Calculated properties

With r2SCAN+rVV10, we obtain for zinc acetate dihydrate (C4H10O6Zn) (C2/c) a V/N of 8.6 Å³/atom. Experimentally, C4H10O6Zn (C2/c) has a volume of 9.60 Å³/atom (110 K, diffraction). With r²SCAN, we obtain for RuSmGe (Pnma) an imaginary dielectric function ε_2 (interband only) at 3 eV of 15 and an imaginary dielectric function ε_2 (interband only) at 5 eV of 10. With r²SCAN, we obtain for Yb3GeO (Pnma) an Yb 5d electron count per atom (filled states) of 1.4, an occupied Yb 5d band center relative to the Fermi level of -3.59 eV, an Yb 4f electron count per atom (filled states) of 13.8, an occupied Yb 4f band center relative to the Fermi level of -0.32 eV, a Ge 4s electron count per atom (filled states) of 1.1 and an occupied Ge 4s band center relative to the Fermi level of -8.60 eV. With r²SCAN, we obtain for Ga4Ba (I4/mmm) a resistivity–mean free path product along the worst axis of 31.2 ×10⁻¹⁶ Ω m². Calculations on Y6CoGa2 (P-62m) with r²SCAN yield a first-neighbor distance r(Y–Co) of 2.78 angstrom and a first-neighbor distance r(Y–Ga) of 3.17 angstrom. Calculations on Sc2NaRbCl8 (R-3) with HSE06 yield a calculated smallest direct gap of 6.11 eV and a calculated band-gap energy (incl. SOC) of 6.09 eV. Calculations on SrBa3S (Pm-3m) with r2SCAN+rVV10 yield a Ba 5p electron count per atom (filled states) of 6.0, an occupied Ba 5p band center relative to the Fermi level of -14.67 eV, a S 3p electron count per atom (filled states) of 5.5 and an occupied S 3p band center relative to the Fermi level of -3.84 eV. With r2SCAN+rVV10, we obtain for AgH4Te (C2/m) a V/N of 15.6 Å³/atom.